molybdenum nickel boride (Mo2Ni21B7) in No. 225 by r2SCAN -> rigidity modulus 100 GPa, Young's modulus (Y) 266 GPa
titanium iridium oxide (Ti11IrO24) in No. 47 by r²SCAN+U -> rigidity modulus 110 GPa, Young's modulus (Y) 286 GPa
TiFe3Co8Ge4 in Pm-3m by r2SCAN -> rigidity modulus 102 GPa, Young's modulus (Y) 263 GPa
La3CBi in Pm-3m by r²SCAN+rVV10 -> rigidity modulus 41 GPa, Young's modulus (Y) 102 GPa
Al5SnAs3Te in No. 8 by r2SCAN -> rigidity modulus 36 GPa, Young's modulus (Y) 89 GPa
ordered Cs0.5Li0.5BC7 in No. 25 by r2SCAN -> rigidity modulus 74 GPa, Young's modulus (Y) 183 GPa
TaN2H2 in No. 160 by r²SCAN+rVV10 -> rigidity modulus 63 GPa, Young's modulus (Y) 152 GPa
platinum telluride (PtTe5) in No. 10 by r²SCAN+rVV10 -> rigidity modulus 26 GPa, Young's modulus (Y) 64 GPa
InN in P63mc by r²SCAN+rVV10 -> rigidity modulus 55 GPa, Young's modulus (Y) 145 GPa
sodium chromium oxide (Na2CrO4) in No. 70 by r2SCAN -> rigidity modulus 19 GPa, Young's modulus (Y) 50 GPa
aluminum tin sulfide (Al2SnS4) in No. 96 by r²SCAN+rVV10 -> rigidity modulus 22 GPa, Young's modulus (Y) 52 GPa
TlLu7Ge4O20 in No. 7 by r2SCAN -> rigidity modulus 52 GPa, Young's modulus (Y) 131 GPa
dysprosium copper sulfide (Dy4Cu6S9) in No. 164 by r2SCAN -> rigidity modulus 34 GPa, Young's modulus (Y) 89 GPa
Au-Pb-Sn compound Au6PbSn in No. 129 by PBEsol -> rigidity modulus 5 GPa, Young's modulus (Y) 16 GPa
ZrMnGe in P-62m by r2SCAN -> rigidity modulus 80 GPa, Young's modulus (Y) 196 GPa
γ-Mg2SiO4 by r2SCAN -> rigidity modulus 129 GPa, Young's modulus (Y) 316 GPa [experimental value: shear modulus 119 GPa (single crystal, Brillouin scattering); Mg2SiO4 (orthorhombic, Pnma): Young's modulus 201 GPa (polycrystal, 293 K)]
Gd2TaSnC2 in P63/mmc by r2SCAN -> rigidity modulus 79 GPa, Young's modulus (Y) 195 GPa
lanthanum manganese iridium oxide (La16MnIr15O48) in No. 2 by r2SCAN -> rigidity modulus 49 GPa, Young's modulus (Y) 136 GPa
gadolinium magnesium nitride (GdMg3N3) in No. 194 by r2SCAN -> rigidity modulus 92 GPa, Young's modulus (Y) 222 GPa
Ca3Hf5C5O3 in P4/mmm by PBEsol -> rigidity modulus 137 GPa, Young's modulus (Y) 328 GPa
zirconium niobium nitride (Zr5Nb3N8) in No. 229 by r2SCAN -> rigidity modulus 144 GPa, Young's modulus (Y) 370 GPa
Hf-Os-Au compound Hf6Os4Au3 in No. 139 by r2SCAN -> rigidity modulus 79 GPa, Young's modulus (Y) 210 GPa
Ag2TeCl6 in No. 148 by r²SCAN+rVV10 -> rigidity modulus 8 GPa, Young's modulus (Y) 21 GPa
Sr2PtZn in P63/mmc by r²SCAN+rVV10 -> rigidity modulus 11 GPa, Young's modulus (Y) 28 GPa
ordered Zr0.5Ti0.5In in No. 139 by r2SCAN -> rigidity modulus 56 GPa, Young's modulus (Y) 140 GPa
monoclinic Cu2GeS3 in No. 9 by r2SCAN -> rigidity modulus 37 GPa, Young's modulus (Y) 96 GPa
barium oxide (Ba38O39) in No. 87 by r2SCAN -> rigidity modulus 30 GPa, Young's modulus (Y) 79 GPa
potassium iridium oxide (KIr2O4) in No. 59 by r2SCAN -> rigidity modulus 32 GPa, Young's modulus (Y) 85 GPa
Zr-Fe-Pd compound Zr2Fe3Pd in No. 166 by r2SCAN -> rigidity modulus 67 GPa, Young's modulus (Y) 174 GPa
orthorhombic ZnSiN2 in Pna21 by r2SCAN -> rigidity modulus 127 GPa, Young's modulus (Y) 318 GPa
Nb12InSi4C6Bi in No. 174 by r2SCAN -> rigidity modulus 92 GPa, Young's modulus (Y) 238 GPa
tantalum vanadium molybdenum boride (TaVMo2B4) in No. 6 by r2SCAN -> rigidity modulus 216 GPa, Young's modulus (Y) 524 GPa